Q: What does r²SCAN give for T′-La438?
A: The lattice constant a is 3.934 Å, the lattice constant c is 26.24 Å, the density is 7.031 g/cm³, the mean distance to the nearest neighbour is 2.143 Å, the shortest distance from Ni to its first shell of neighbours is 1.967 Å and the longest distance from Ni to its first shell of neighbours is 1.967 Å.
In experiments on it, a = 3.97, c = 26.092 Å (single crystal, 295 K, synchrotron single-crystal XRD).

Q: What does PBEsol give for Y3CoZn2 (space group P4/mmm, tetragonal) (external pressure of 1 GPa)?
A: The lattice constant a is 3.405 Å, the lattice constant c is 10.45 Å, the density is 6.258 g/cm³, the mean distance to the nearest neighbour is 2.941 Å, the shortest distance from Co to its first shell of neighbours is 2.883 Å and the longest distance from Co to its first shell of neighbours is 2.883 Å.

Task: estimate the r²SCAN result for Ca2PdCuP2 (space group P-6m2, hexagonal) ((0001) in-plane biaxial strain of +1%).
Answer: lattice constant a 4.075 Å, lattice constant c 8.134 Å, density 4.430 g/cm³, mean distance to the nearest neighbour 2.602 Å, shortest distance from P to its first shell of neighbours 2.353 Å and longest distance from P to its first shell of neighbours 2.353 Å

Q: What does r²SCAN give for TaNbO5 (space group Pm) (+1.6% biaxial strain in the (001) plane)?
A: The lattice constant a is 3.905 Å, the lattice constant b is 3.917 Å, the lattice constant c is 6.754 Å, the density is 5.937 g/cm³, the mean distance to the nearest neighbour is 1.944 Å and the shortest distance from Ta to its first shell of neighbours is 1.930 Å.

Task: estimate the r²SCAN result for Sc2Cu6Ge (space group C2/m, monoclinic) (external pressure of 9 GPa).
Answer: lattice constant a 8.377 Å, lattice constant b 5.124 Å, lattice constant c 5.718 Å, density 7.452 g/cm³, mean distance to the nearest neighbour 2.400 Å and shortest distance from Sc to its first shell of neighbours 2.687 Å

Q: What does r²SCAN give for Ba2SrHf3O9 (space group P4/mmm, tetragonal) (external pressure of 3 GPa)?
A: The lattice constant a is 4.122 Å, the lattice constant c is 12.37 Å, the density is 8.236 g/cm³, the mean distance to the nearest neighbour is 2.224 Å, the shortest distance from Hf to its first shell of neighbours is 2.027 Å and the longest distance from Hf to its first shell of neighbours is 2.081 Å.

Q: What does r²SCAN give for Sn4S3Te (space group Cmmm, orthorhombic) (external pressure of 4 GPa)?
A: The lattice constant a is 8.205 Å, the lattice constant b is 11.65 Å, the lattice constant c is 4.138 Å, the density is 5.864 g/cm³, the mean distance to the nearest neighbour is 2.862 Å and the shortest distance from Te to its first shell of neighbours is 3.012 Å.

Task: estimate the HSE06 result for BeAs2 (space group C2/c, monoclinic) (external pressure of 12 GPa).
Answer: lattice constant a 10.24 Å, lattice constant b 10.24 Å, lattice constant c 8.029 Å, density 5.291 g/cm³, mean distance to the nearest neighbour 2.132 Å and shortest distance from Be to its first shell of neighbours 2.111 Å

Task: estimate the r²SCAN result for ThCu2Sb2 (space group P-3m1, trigonal).
Answer: lattice constant a 4.420 Å, lattice constant c 6.971 Å, density 8.485 g/cm³, mean distance to the nearest neighbour 2.697 Å, shortest distance from Th to its first shell of neighbours 3.208 Å and longest distance from Th to its first shell of neighbours 3.394 Å

Task: estimate the r²SCAN result for VW4Ge3 (space group I4/mcm, tetragonal) ((001) in-plane biaxial strain of +1.5%).
Answer: lattice constant a 9.973 Å, lattice constant c 4.835 Å, density 13.87 g/cm³, mean distance to the nearest neighbour 2.568 Å, shortest distance from V to its first shell of neighbours 2.417 Å and longest distance from V to its first shell of neighbours 2.592 Å

Q: What does r²SCAN give for Zr3Ru3Si2Ge (space group P-62m, hexagonal) (P-62m site ordering, fraction of unlike pairs = 50%)?
A: The lattice constant a is 6.664 Å, the lattice constant c is 3.781 Å, the density is 8.059 g/cm³ and the mean distance to the nearest neighbour is 2.600 Å.

Q: What does r²SCAN give for monoclinic AgCNS?
A: The lattice constant a is 8.665 Å, the lattice constant b is 8.094 Å, the lattice constant c is 8.150 Å, the density is 3.866 g/cm³, the mean distance to the nearest neighbour is 1.525 Å and the β of the conventional cell is 94.02 °.
When it is measured, a = 8.792, b = 7.998, c = 8.207 Å (293 K, X-ray diffraction, on the paper's own axes) and the density is 3.746 g/cm³.

Q: What does HSE06 give for BaTiO3 (space group Amm2)?
A: The lattice constant a is 3.941 Å, the lattice constant b is 5.710 Å, the lattice constant c is 5.753 Å, the density is 5.983 g/cm³, the mean distance to the nearest neighbour is 2.047 Å and the shortest distance from Ti to its first shell of neighbours is 1.832 Å.
Measurements on BaTiO3 (Amm2) find a = 3.983, b = 5.675, c = 5.692 Å (neutron diffraction, on the paper's own axes). Measurements on BaTiO3 (phase not stated) find a density of 6.02 g/cm³ (with 0.45 wt% Fe2O3).

Q: What does HSE06 give for SrCa2WN4 (space group Pmn21)?
A: The lattice constant a is 7.761 Å, the lattice constant b is 6.484 Å, the lattice constant c is 5.598 Å, the density is 4.806 g/cm³ and the mean distance to the nearest neighbour is 2.044 Å.

Task: estimate the PBEsol result for Co3Ni2 (space group P4/mmm, tetragonal) ((110) in-plane biaxial strain of +2.25%).
Answer: lattice constant a 2.429 Å, lattice constant c 17.97 Å, density 9.229 g/cm³, mean distance to the nearest neighbour 2.429 Å, shortest distance from Co to its first shell of neighbours 2.429 Å and longest distance from Co to its first shell of neighbours 2.526 Å

Q: What does r²SCAN give for TiW2Al6 (space group C222, orthorhombic) (external pressure of 12 GPa)?
A: The lattice constant a is 4.759 Å, the lattice constant b is 8.218 Å, the lattice constant c is 6.677 Å, the density is 7.343 g/cm³, the mean distance to the nearest neighbour is 2.577 Å and the shortest distance from Ti to its first shell of neighbours is 2.650 Å.

Task: estimate the r²SCAN result for Sr2Ti2Sb2OF2 (space group I4/mmm) (+0.75% biaxial strain in the (001) plane).
Answer: lattice constant a 4.129 Å, lattice constant c 20.89 Å, density 5.299 g/cm³, mean distance to the nearest neighbour 2.432 Å, shortest distance from Sr to its first shell of neighbours 2.485 Å and longest distance from Sr to its first shell of neighbours 2.485 Å
Measurements on unstrained Sr2Ti2Sb2OF2 (I4/mmm) find a = 4.109 Å.

Q: What does r²SCAN give for Cr3Pd7 (space group C2/m, monoclinic) (ferromagnetic)?
A: The lattice constant a is 14.07 Å, the lattice constant b is 3.967 Å, the lattice constant c is 5.492 Å, the density is 10.06 g/cm³, the mean distance to the nearest neighbour is 2.672 Å and the β of the conventional cell is 104.1 °.

Q: What does r²SCAN give for Pb5Sn2Se2Te5 (space group R3m, rhombohedral) (external pressure of 2 GPa)?
A: The lattice constant a is 4.456 Å, the lattice constant c is 76.34 Å, the density is 7.851 g/cm³, the mean distance to the nearest neighbour is 3.121 Å, the shortest distance from Sn to its first shell of neighbours is 3.017 Å and the longest distance from Sn to its first shell of neighbours is 3.142 Å.

Task: estimate the HSE06 result for CsRb3P2Br10 (space group Pmm2) (at 1.5 GPa).
Answer: lattice constant a 7.627 Å, lattice constant b 7.667 Å, lattice constant c 9.248 Å, density 3.839 g/cm³, mean distance to the nearest neighbour 2.728 Å and shortest distance from Rb to its first shell of neighbours 3.512 Å

Q: What does PBEsol give for PbSb2O6 (space group P-31m) (-0.75% uniaxial strain along [1-100])?
A: The lattice constant a is 5.309 Å, the lattice constant c is 5.379 Å, the density is 6.878 g/cm³, the mean distance to the nearest neighbour is 2.067 Å, the shortest distance from Pb to its first shell of neighbours is 2.553 Å and the longest distance from Pb to its first shell of neighbours is 2.555 Å.
Measurements on unstrained PbSb2O6 (PbSb2O6 type, P-31m) find a = 5.3, c = 5.37 Å.

Q: What does r²SCAN give for ScTaCoSi2 (space group C2/m, monoclinic) ((010) in-plane biaxial strain of -1%)?
A: The lattice constant a is 9.406 Å, the lattice constant b is 3.911 Å, the lattice constant c is 9.014 Å, the density is 7.795 g/cm³, the mean distance to the nearest neighbour is 2.395 Å and the shortest distance from Sc to its first shell of neighbours is 2.622 Å.

Q: What does r²SCAN give for SrNiCoSn2 (space group P4/nmm, tetragonal) ((001) in-plane biaxial strain of +0.5%)?
A: The lattice constant a is 4.550 Å, the lattice constant c is 10.00 Å, the density is 7.101 g/cm³, the mean distance to the nearest neighbour is 2.712 Å, the shortest distance from Ni to its first shell of neighbours is 2.573 Å and the longest distance from Ni to its first shell of neighbours is 2.573 Å.

Q: What does r²SCAN give for ScIrCoGe (space group F-43m, cubic) (external pressure of 10 GPa)?
A: The lattice constant a is 6.032 Å, the density is 11.16 g/cm³, the mean distance to the nearest neighbour is 2.612 Å, the shortest distance from Ge to its first shell of neighbours is 2.612 Å, the longest distance from Ge to its first shell of neighbours is 2.612 Å and the change in volume is -4.959 %.